{"compound": "cubic Co₃Ge", "space_group": "Pm3̄m", "method": "LDA", "density of states within about 0.4 eV of the Fermi energy [states/eV per atom]": 1.492, "spin polarisation in the vicinity of the Fermi level [%]": -64.30, "maximum local spin moment [Bohr magnetons]": 1.048}
{"compound": "tetragonal MnW₅Si₂", "space_group": "P4̄m2", "method": "GGA-PBEsol", "density of states within about 0.4 eV of the Fermi energy [states/eV per atom]": 0.554, "Hill shear modulus [GPa]": 140.6, "VRH-averaged elastic modulus E [GPa]": 363.3, "highest Gamma-point phonon wavenumber of the calculated cell [cm⁻¹]": 371.1, "ΔH_mix relative to Mn₃Si (Pm3̄n) and W₃Si (Pm3̄n) [meV/atom]": 33.92, "isotropic Poisson ratio (VRH)": 0.292}
{"compound": "orthorhombic TaNb₃Au", "space_group": "Cmmm", "method": "r²SCAN+SOC", "density of states within about 0.4 eV of the Fermi energy [states/eV per atom]": 0.919}
{"compound": "orthorhombic KRbF₄", "space_group": "Cmmm", "method": "r²SCAN+D3(BJ)-ATM", "remark": "doubtful: the average over energy may be far from the value at the Fermi level itself, and can even change the other way", "density of states within about 0.4 eV of the Fermi energy [states/eV per atom]": 0.876}
{"compound": "tetragonal Hf₃Pd", "space_group": "P4/mmm", "method": "SCAN+rVV10", "density of states within about 0.4 eV of the Fermi energy [states/eV per atom]": 0.932}
{"compound": "monoclinic Y₂HfZn₃", "space_group": "C2/m", "method": "GGA-PBEsol", "density of states within about 0.4 eV of the Fermi energy [states/eV per atom]": 0.896, "highest Gamma-point phonon wavenumber of the calculated cell [cm⁻¹]": 190.4}
{"compound": "NbPdGa", "space_group": "Fmm2", "method": "SG4", "density of states within about 0.4 eV of the Fermi energy [states/eV per atom]": 0.418}
{"compound": "trigonal ScTi", "space_group": "P3̄m1", "system": "4/4 superlattice", "method": "r²SCAN", "density of states within about 0.4 eV of the Fermi energy [states/eV per atom]": 1.084, "spin polarisation in the vicinity of the Fermi level [%]": -7.27, "maximum local spin moment [Bohr magnetons]": 0.570}
{"compound": "La3AlC", "space_group": "Pm-3m", "method": "N12-SX", "density of states within about 0.4 eV of the Fermi energy [states/eV per atom]": 0.499}
{"compound": "monoclinic Cu₄AlGaS₆", "space_group": "Cm", "system": "+2.4% (001) biaxial strain", "method": "LDA", "density of states within about 0.4 eV of the Fermi energy [states/eV per atom]": 0.530}
{"compound": "orthorhombic Ga₂Al₂Sb₃P₇", "space_group": "Imm2", "method": "GGA-PBEsol", "density of states within about 0.4 eV of the Fermi energy [states/eV per atom]": 0.280}
{"compound": "monoclinic Y₆P₃TeS₂", "space_group": "C2/m", "method": "LDA", "density of states within about 0.4 eV of the Fermi energy [states/eV per atom]": 0.345}
{"compound": "hexagonal WZrMo₂S₈", "space_group": "P6̄m2", "method": "HSE06+D3(BJ)", "density of states within about 0.4 eV of the Fermi energy [states/eV per atom]": 0.106}
{"compound": "orthorhombic HfZrTa₂N₂", "space_group": "Imma", "method": "HSE", "density of states within about 0.4 eV of the Fermi energy [states/eV per atom]": 0.334, "ΔH_mix relative to ZrTaN (P4/nmm) and HfTaN (P4/nmm) [meV/atom]": 0.183}
{"compound": "rhombohedral GdPb₃", "space_group": "R3̄m", "method": "PBEsol+U", "density of states within about 0.4 eV of the Fermi energy [states/eV per atom]": 0.593, "spin polarisation in the vicinity of the Fermi level [%]": 6.54, "maximum local spin moment [Bohr magnetons]": 6.953}
{"compound": "CuPt4", "space_group": "I4/m", "method": "r²SCAN", "density of states within about 0.4 eV of the Fermi energy [states/eV per atom]": 1.045}
{"compound": "PMCA Cu₂ZnSnSe₄", "method": "LAK", "density of states within about 0.4 eV of the Fermi energy [states/eV per atom]": 0.168}
{"compound": "hexagonal TaN", "space_group": "P6₃/mmc", "method": "GGA-PBEsol", "density of states within about 0.4 eV of the Fermi energy [states/eV per atom]": 0.269, "highest Gamma-point phonon wavenumber of the calculated cell [cm⁻¹]": 602.0}
{"compound": "Ta8Ni3C", "space_group": "P422", "method": "GGA-PBEsol", "density of states within about 0.4 eV of the Fermi energy [states/eV per atom]": 0.778, "Hill shear modulus [GPa]": 115.4, "VRH-averaged elastic modulus E [GPa]": 299.1, "C11 [GPa]": 384.5, "C12 [GPa]": 198.2, "C13 [GPa]": 156.8}
{"compound": "orthorhombic W₃Ta₈Mo", "space_group": "Immm", "system": "under 4 GPa", "method": "GGA-PBEsol", "density of states within about 0.4 eV of the Fermi energy [states/eV per atom]": 0.920}
{"compound": "orthorhombic K₂AuBrCl₃", "space_group": "Amm2", "method": "HSE", "remark": "doubtful: a missing or small moment may come from starting with too little spin, or none", "density of states within about 0.4 eV of the Fermi energy [states/eV per atom]": 0.319}
{"compound": "monoclinic Ga₂AlN₂Sb", "space_group": "Cm", "method": "N12", "density of states within about 0.4 eV of the Fermi energy [states/eV per atom]": 0.186}
{"compound": "monoclinic Sn₃Si₂Ge₂C₃", "space_group": "Cm", "method": "AM05", "density of states within about 0.4 eV of the Fermi energy [states/eV per atom]": 0.192}
{"compound": "AlB2-type MnB2", "space_group": "P6/mmm", "system": "+1.12% shear strain between [0001] and [11-20]", "method": "PBEsol+SOC", "density of states within about 0.4 eV of the Fermi energy [states/eV per atom]": 0.268, "maximum local spin moment [Bohr magnetons]": 2.378, "magnitude of the largest atomic orbital magnetic moment [Bohr magnetons]": 0.003, "measured": "unstrained MnB2 (P6/mmm): ordered moment = 2.6 μB (powder, for Mn, neutron diffraction)"}
{"compound": "Ta6C5", "space_group": "C2/m", "method": "GGA-PBEsol", "density of states within about 0.4 eV of the Fermi energy [states/eV per atom]": 0.315, "Hill shear modulus [GPa]": 187.3, "VRH-averaged elastic modulus E [GPa]": 462.1, "isotropic Poisson ratio (VRH)": 0.234, "longitudinal sound velocity v_l (polycrystalline) [km s⁻¹]": 6.062, "polycrystalline shear wave velocity [km s⁻¹]": 3.574}
{"compound": "In3GaN3Sb", "space_group": "Cm", "method": "r²SCAN", "remark": "doubtful", "density of states within about 0.4 eV of the Fermi energy [states/eV per atom]": 0.174}
{"compound": "orthorhombic Ti₃TaNb₂Mn₃Ru₃", "space_group": "Cmm2", "method": "LDA", "density of states within about 0.4 eV of the Fermi energy [states/eV per atom]": 0.407}
{"compound": "WCr5", "space_group": "Cmmm", "method": "TM", "remark": "doubtful: the run may have ended in a false, metastable or unconverged electronic or spin state", "density of states within about 0.4 eV of the Fermi energy [states/eV per atom]": 0.834, "maximum local spin moment [Bohr magnetons]": 0.000}
{"compound": "trigonal LiPd₂Cu₉", "space_group": "P3̄m1", "method": "LDA", "density of states within about 0.4 eV of the Fermi energy [states/eV per atom]": 0.313}
{"compound": "Sc6P3TeSe2", "space_group": "C2/m", "system": "on the lattice of Sc6As3TeSe2", "method": "r²SCAN", "density of states within about 0.4 eV of the Fermi energy [states/eV per atom]": 0.435}
{"compound": "rhombohedral Ni₃AgAu₂In₆", "space_group": "R3̄", "method": "vdW-DF3-opt1", "density of states within about 0.4 eV of the Fermi energy [states/eV per atom]": 0.464}
{"compound": "monoclinic TaNb₂Ru₆Pt₃", "space_group": "C2/m", "method": "vdW-DF3-opt1", "density of states within about 0.4 eV of the Fermi energy [states/eV per atom]": 0.734}